Calculated properties

γ′-Ni3Al in Pm-3m, No. 221, uniaxial strain ∥ [001]: +2% by LDA+SOC => density of electronic states g(E) within roughly 0.2 eV on either side of the Fermi level 1.058 states/eV per atom, maximum site-projected spin moment 0.191 Bohr magnetons, largest absolute orbital contribution to an atom's magnetic moment 0.012 Bohr magnetons [experiment: unstrained Ni3Al (cubic Cu3Au type (L1_2), Pm-3m): ordered moment 0.075 μB (for Ni, magnetisation)]
CaNiSn3 in I4mm, No. 107 by GGA-PBEsol => density of electronic states g(E) within roughly 0.2 eV on either side of the Fermi level 0.325 states/eV per atom, shear modulus (VRH average) 16.28 GPa, E_Hill 45.22 GPa, C11 91.36 GPa, C12 55.42 GPa, C13 54.94 GPa
Sc2InO in R-3m, No. 166 by HISS => density of electronic states g(E) within roughly 0.2 eV on either side of the Fermi level 0.237 states/eV per atom, ⟨vF⟩ 6.272 10⁵ m/s
MgLi2SbS4 in I-42m, No. 121 by GGA-PBEsol => density of electronic states g(E) within roughly 0.2 eV on either side of the Fermi level 0.415 states/eV per atom, C11 49.18 GPa, C12 37.73 GPa, C13 30.94 GPa, C33 43.16 GPa, C44 12.34 GPa
CoSn2 in I4/mcm, No. 140, uniaxial strain ∥ [100]: -1.2% by GGA-PBEsol => density of electronic states g(E) within roughly 0.2 eV on either side of the Fermi level 0.484 states/eV per atom, total energy per atom referenced to zero strain 1.648 meV/atom, axial stress under uniaxial loading (tensile positive) -2.415 GPa
Co4Zn in I4/m, No. 87, P = 12 GPa by GGA-PBEsol => density of electronic states g(E) within roughly 0.2 eV on either side of the Fermi level 1.118 states/eV per atom, spin polarization ratio near the Fermi energy -63.79 %, maximum site-projected spin moment 1.468 Bohr magnetons
AgCuBi in I4mm, No. 107, at the lattice parameters of AgCuIn by GGA-PBEsol => density of electronic states g(E) within roughly 0.2 eV on either side of the Fermi level 0.322 states/eV per atom, ⟨vF⟩ 9.997 10⁵ m/s
Heusler NbRu2Al by GGA-PBEsol => density of electronic states g(E) within roughly 0.2 eV on either side of the Fermi level 0.082 states/eV per atom
Rb2PdF5 in P4/mmm, No. 123, biaxially strained by -1.2% in the (100) plane by GGA-PBEsol => density of electronic states g(E) within roughly 0.2 eV on either side of the Fermi level 0.063 states/eV per atom, total energy per atom referenced to zero strain 1.443 meV/atom, average in-plane stress (σxx + σyy)/2 (tensile > 0) -1.032 GPa
PbSi2CGe2 in P3m1, +2% biaxial strain in the (11-20) plane by GGA-PBEsol => density of electronic states g(E) within roughly 0.2 eV on either side of the Fermi level 0.077 states/eV per atom, total energy per atom referenced to zero strain 8.629 meV/atom, average in-plane stress (σxx + σyy)/2 (tensile > 0) 3.295 GPa
ScIr2Ga in Fm-3m, No. 225, biaxially strained by +1% in the (110) plane by HSE06 hybrid DFT => density of electronic states g(E) within roughly 0.2 eV on either side of the Fermi level 0.069 states/eV per atom, total energy per atom referenced to zero strain 3.728 meV/atom, average in-plane stress (σxx + σyy)/2 (tensile > 0) 3.956 GPa
HfTiSe2Te2 in P2/m, No. 10, uniaxial strain ∥ [010]: +2% by DFT-LDA => density of electronic states g(E) within roughly 0.2 eV on either side of the Fermi level 0.308 states/eV per atom, total energy per atom referenced to zero strain 2.371 meV/atom, axial stress under uniaxial loading (tensile positive) 1.518 GPa